DFT results

With r2SCAN+rVV10, we obtain for Na4SrSb2 (space group R-3m) a cell volume per atom of 29.4 Å^3/atom.

With DFT (PBEsol), we obtain for Li2Y2S3 (space group R-3m) a cell volume per atom of 18.1 Å^3/atom.

With rev-vdW-DF2, we obtain for YBiSe (space group P4/nmm) a cell volume per atom of 26.8 Å^3/atom.

With rev-vdW-DF2, we obtain for NH4GeI3 (space group R3m) a cell volume per atom of 23.2 Å^3/atom.

When ZrPdSn (F-43m) is measured, the volume is 21.05 Å³/atom (diffraction). With DFT (r2SCAN), we obtain for half-Heusler ZrPdSn a cell volume per atom of 21.4 Å^3/atom.

Calculations on Li2MgCdSb2 (space group P-4m2) with hybrid DFT (HSE06) yield a cell volume per atom of 24.6 Å^3/atom.

With DFT (r2SCAN), we obtain for TbHg6Tl (space group Fm-3m) a cell volume per atom of 25.4 Å^3/atom.

Calculations on Na2SrHgSb2 (space group Pmc21) with DFT (r2SCAN) yield a cell volume per atom of 29.5 Å^3/atom.

Calculations on CaPd2In (space group Fm-3m) with DFT (PBE) yield a cell volume per atom of 19.6 Å^3/atom.

Calculations on CuBO2 (space group I-42d) with DFT (r2SCAN) yield a cell volume per atom of 8.0 Å^3/atom.

With DFT (r2SCAN), we obtain for AuBi2 (space group Pa-3) a cell volume per atom of 28.3 Å^3/atom.

Calculations on LiY2Sn6 (space group Cmmm) with DFT (r2SCAN) yield a cell volume per atom of 24.9 Å^3/atom.